{"formula": "TiRuNiSi3", "sg": "R3m", "xc": "HSE06", "remark": "doubtful: it includes the strain energy of another functional's geometry", "ΔH_f [eV atom⁻¹]": -0.5}
{"formula": "Te2O3F2", "sg": "P-1", "case": "uniaxial strain ε = +3.6% along [100]", "xc": "r2SCAN+D3(BJ)", "absorption edge at α = 10 μm⁻¹ [eV]": 4.175, "reflectance at 589 nm [%]": 13.08, "index of refraction at 589 nm": 2.133, "Im(ñ) at 589 nm": 0.000, "index of refraction at 193 nm": 2.058, "Im(ñ) at 193 nm": 1.018}
{"formula": "Sr2AuGa", "sg": "R3m", "xc": "PET-OMat-S (machine-learned potential)", "atomic volume [Å³/atom]": 36}
{"formula": "Pt2Te3", "sg": "R-3m", "xc": "vdW-DF", "near-Fermi-level density of states (DOS, window half-width ≈ 0.2 eV) [states/eV per atom]": 0.281}
{"formula": "MgTiZnGa", "sg": "Pmmm", "xc": "PBEsol", "incompressibility [GPa]": 94}
{"formula": "CeRu2BP", "sg": "Cmcm", "xc": "r2SCAN", "incompressibility [GPa]": 189}
{"formula": "InGa6Sb3As4", "sg": "R3m", "xc": "WC", "remark": "doubtful: it includes the strain energy of another functional's geometry", "ΔH_f [eV atom⁻¹]": -0.2}
{"formula": "HgZnSSe", "sg": "R3m", "case": "(0001)-plane biaxial strain: +3%, cell clamped out of plane", "xc": "PET-MAD-S 1.6+D3(BJ) (machine-learned potential)", "frequency of the lowest Γ-point optical mode (negative values denote imaginary frequencies) [cm⁻¹]": 36.25}
{"formula": "Ag6AsPS6", "sg": "R3", "case": "at 1 GPa", "xc": "r2SCAN", "unit-cell edge length a [Å]": 10.56, "unit cell dimension c [Å]": 9.029, "volumetric mass density [g cm⁻³]": 5.396, "average nearest-neighbor distance ⟨d_NN⟩ [Å]": 2.304, "minimum distance from As to its nearest neighbors [Å]": 2.280, "distance from As to its farthest first-shell neighbor [Å]": 2.280}
{"formula": "BaTa3O8", "sg": "P21/m", "xc": "r2SCAN", "remark": "doubtful: a missing or small moment may come from starting with too little spin, or none", "theoretical electronic band gap [eV]": 0.0}
{"formula": "Sc8AsP5Te2", "sg": "Immm", "xc": "r2SCAN", "volumetric mass density [g cm⁻³]": 4.262, "average nearest-neighbor distance ⟨d_NN⟩ [Å]": 2.677, "unit-cell edge length a [Å]": 7.723, "b-axis lattice constant [Å]": 7.779, "unit cell dimension c [Å]": 10.95, "avg. NN distance at the Te site (6 neighbors) [Å]": 2.858}
{"formula": "Si2CN4", "sg": "Aea2", "case": "biaxially strained by -4.5% in the (010) plane", "xc": "r2SCAN", "atomic volume [Å³/atom]": 12}
{"formula": "SnSHCl", "sg": "R3m", "xc": "r2SCAN+D3(BJ)", "ΔH_f [eV atom⁻¹]": -0.1}
{"formula": "VCo3Ni2", "sg": "C2/m", "xc": "PBEsol", "remark": "doubtful", "net magnetization [μB/atom]": 0.5}
{"formula": "2H-NbSe2", "sg": "P63/mmc", "case": "uniaxial strain ε = +2% along [11-20]", "xc": "rVV10", "atomic volume [Å³/atom]": 23, "experimental value": "unstrained NbSe2 (P63/mmc): volume = 21.44 Å³/atom (diffraction)"}
{"formula": "Cs2ThBr6", "sg": "Fm-3m", "xc": "MACE-MPA-0 (machine-learned potential)", "incompressibility [GPa]": 8}